MnPSe3 (No. 148) by HSE06+D3 (remark: D3 may have made this false) → spin contribution to the Mn magnetic moment 4.46 Bohr magnetons; vs measured: ordered moment = 4.666 μB (layered rhombohedral, powder, for Mn, 15 K, neutron magnetic PDF)
K2FeGe3Se8 (P21), on the r2SCAN+rVV10 structure by r2SCANh → calculated direct gap Eg^dir 1.78 eV; vs measured: band gap = 1.95 eV (monoclinic)
TiOCl (No. 59) by vdW-DF-cx → magnetization M 0.00 μB/atom
brannerite-type MgV2O6 (C2/m) by RPBE (remark: it relaxed far from the starting structure) → volume 16.9 A^3/atom; vs measured: volume = 11.28 Å³/atom (diffraction)
KB3O5 (No. 14) by optB88-vdW → a-axis length 9.251 Å, lattice parameter b 6.664 Å, c-axis lattice parameter 21.077 Å, β angle 94.81 degrees
rutile MnF2 (P42/mnm), on the r2SCAN+U structure by HSE → calculated direct gap Eg^dir 4.84 eV; vs measured: band gap = 9.0 eV (rutile)
Sr(NO3)2 (No. 205) by AM05 → B0 29 GPa; vs measured: bulk modulus = 33.66 GPa (293 K, from ultrasonic elastic constants)
hexagonal perovskite Ba5Nb4O15 by revTPSS → a-axis length 5.806 Å, c-axis lattice parameter 11.794 Å; vs measured: a = 5.795, c = 11.788 Å (298 K, diffraction)
Zn2In2S5 (No. 160) by optB88-vdW → a-axis length 3.906 Å, c-axis lattice parameter 46.083 Å; vs measured: a = 3.85, c = 46.27 Å (IIIa, 300 K)
matlockite-type BaClF (No. 129) by MS2 → elastic stiffness c33 63.6 GPa, elastic stiffness c44 20.3 GPa, elastic stiffness c66 23.4 GPa; vs measured: C33 = 65.6 GPa (sound velocities), C44 = 20.4 GPa (sound velocities), C66 = 23.8 GPa (sound velocities)
orthorhombic Ba2SiO4 by HSE06+D3 → a-axis length 7.436 Å, lattice parameter b 5.725 Å, c-axis lattice parameter 10.125 Å; vs measured: a = 7.507, b = 5.811, c = 10.22 Å (powder XRD, on the paper's own axes)
titanite-type CaSi2O5 (C2/c) by BEEF-vdW → elastic stiffness c33 342 GPa, elastic stiffness c44 29.4 GPa, elastic stiffness c66 87.4 GPa
orthorhombic BaZn2As2 by r²SCAN → formation enthalpy -0.84 eV atom⁻¹
RhSi (P21/c) by r²SCAN → formation enthalpy -0.82 eV atom⁻¹; vs measured: RhSi (P213): formation enthalpy = -122.17 kJ/mol, or -0.63312 eV/atom
EuF2 (No. 225) by vdW-DF2 → transverse optical phonon frequency at the Γ point 169 cm^-1; vs measured: zone-centre TO phonon = 194 cm⁻¹ (fluorite, infrared-active F1u mode)
Rb2Cu2TiS4 (No. 132), on the r2SCAN structure by r2SCANh → calculated direct gap Eg^dir 2.83 eV